crystal; symmetry; case; method; remark; result; experiment
SnPb2SiGe4; Amm2, #38; -; DFT-LDA; -; E_f 0.17 eV/atom; -
MoSSe; P-6m2, #187; -; HSEsol; -; "calculated largest energy gap near the Fermi level 1.018 eV; calculated HOMO-LUMO gap 1.018 eV"; MoSSe (P3m1): band gap = 1.96 eV (film, 1 layer, 13 K, scanning tunnelling spectroscopy)
Hf2S; P63/mmc; -; MS2; -; average DOS within approximately ±0.4 eV of the Fermi level 0.397 states/eV per atom; -
ordered PtSe0.25S1.75; -; substitutional Br impurity at the S site (site 1 of 3) in a sheet, 1 out of 21; LAK; doubtful; electron work function 4.93 eV; -
NbS2; -; ultrathin sheet; GFN1-xTB (tight binding); -; average DOS within approximately ±0.4 eV of the Fermi level 0.906 states/eV per atom; -
InGaSb2; P3m1; neutral H interstitial, 36-atom cell, from the pure elements; SevenNet-0+D3(BJ) (machine-learned potential); -; E_f 0.54 eV; -
PtNi2; P-3m1, #164; -; DFT (PBEsol); -; "average DOS within approximately ±0.2 eV of the Fermi level 1.581 states/eV per atom; average band velocity magnitude at E_F 2.861 10⁵ m/s; spin polarization ratio near the Fermi energy -75.07 %; maximum local spin moment 0.737 Bohr magnetons"; -
polar orthorhombic ZrO2; -; (100) surface, slab thickness = 5.3 Å; r2SCAN meta-GGA; doubtful: the cells may differ in a second way, such as a distortion that only some of them made, so their differences needn't come from the stated change; valence band maximum below the vacuum level 7.61 eV; -
TlGaSeTe; R3m, #160; ultrathin sheet, 3-layer slab; r2SCAN+D3(BJ); -; "average nearest-neighbour interatomic distance 2.658 Å; thickness between the outermost atoms 22.03 Å; mean interlayer distance 8.412 Å"; -
WP2; Cmc21, #36; -; PET-MAD-S 1.6 (machine-learned potential); -; volume 14.8 Å^3/atom; volume = 14.64 Å³/atom (diffraction)
rhombohedral YOF; R-3m; (0001) surface, 6.3 Å film; HSE06@PBE; -; calculated E_gap 6.25 eV; bulk YOF (R-3m): band gap = 7.2 eV (powder)
GaAlO3; R-3, #148; (0001) surface, slab thickness = 13.4 Å; DFT-LDA; -; calculated minimum vertical band gap 3.465 eV; GaAlO3 (alloy, R-3c): band gap = 6.45 eV (film, XPS energy-loss onset)
InTeI; P21/c, #14; ultrathin sheet, 2-layer slab; PBE+rVV10L; -; valence band maximum below the vacuum level 6.07 eV; -
Ga3As2Sb; Cc, #9; (010) surface, slab thickness = 3.6 Å; HSE06@PBE; -; electron affinity (EA) 3.33 eV; -
rutile RhO2; -; (100) surface, slab thickness = 8.9 Å; DFT (PBEsol); -; "average nearest-neighbour interatomic distance 1.936 Å; film thickness (nucleus to nucleus) 8.522 Å; separation of the closest pair of atoms 1.920 Å"; -
1T-SnSe2; P-3m1, #164; ultrathin sheet, 5-layer slab; DFT (PBE); -; calculated minimum vertical band gap 0.832 eV; bulk SnSe2 (P-3m1): smallest direct gap = 1.62 eV (optical measurement)
1T-PtSe2; P-3m1; sheet, 3 layers; LDA (VWN); doubtful; average DOS within approximately ±0.2 eV of the Fermi level 0.175 states/eV per atom; -
In3PAsSb; Imm2, #44; (010) surface, slab thickness = 8.9 Å; r2SCAN meta-GGA; -; surface energy γ 0.51 J/m²; -
VN; P63/mmc, #194; (11-20) surface, slab thickness = 6.9 Å; DFT (PBE); -; electron work function 3.79 eV; VN (Fm-3m): work function = 2.75 eV (thermionic emission)
Pd; Fm-3m, #225; (110) surface, slab thickness = 12.3 Å; optB88-vdW; -; electron work function 5.15 eV; work function = 5.2 eV (single crystal, (110) face, photoemission)
RuCuAl4; R-3m, #166; -; PET-OMat-S (machine-learned potential); without LO-TO splitting; highest-frequency Γ mode without LO–TO splitting 306 cm-1; -
LiBaBi; P-62m; (10-10) surface, 7.3 Å film; PET-OMat-S+D3(BJ) (machine-learned potential); -; surface energy γ 0.66 J/m²; -
ordered InP0.75As0.25; I-42m, #121; neutral P-site vacancy (site 2 of 2), 32-atom simulation cell, with respect to the elemental phases; MACE-MPA-0 (machine-learned potential); -; E_f 1.93 eV; -
NaMo3Se3; P63/m, #176; (0001) surface, slab thickness = 6.7 Å; PW91; doubtful: it includes the strain energy of another functional's geometry; surface energy γ 0.98 J/m²; -
beta-Bi2Pd; -; (100) surface, slab thickness = 5.0 Å; DFT (PBEsol); -; electron work function 4.07 eV; -
ordered GaSe0.75S0.25; P3m1, #156; -; PBE0@PBE; -; "calculated largest energy gap near the Fermi level 2.435 eV; calculated HOMO-LUMO gap 2.435 eV"; -
GaAl6P7; Cm, #8; neutral antisite Al on the P sublattice (site 7 of 7), 42 atoms per supercell; DFT (PBEsol); -; "calculated largest energy gap near the Fermi level 0.311 eV; calculated HOMO-LUMO gap 0.000 eV"; -
rhombohedral Al4C3; -; (11-20) surface, slab thickness = 6.7 Å; DFT (PBEsol); -; surface energy γ 1.96 J/m²; -
PtAlGa; F-43m, #216; -; DFT (PBEsol); -; "mass per unit volume 9.434 g/cc; average nearest-neighbour interatomic distance 2.555 Å; average nearest-neighbor distance around Ga (CN = 4) 2.555 Å; average nearest-neighbor distance around Al (CN = 4) 2.555 Å"; -
Al2Cu; Immm, #71; (001) surface, slab thickness = 4.1 Å; r2SCAN+D3(BJ); -; electron work function 4.46 eV; -
ordered CdS0.5Se0.5; P3m1, #156; (11-20) surface, slab thickness = 6.4 Å; DFT (PBE); -; surface energy γ 0.29 J/m²; -
ZrGeO4; Pmn21, #31; -; DFT (PBEsol); -; E_f -2.49 eV/atom; -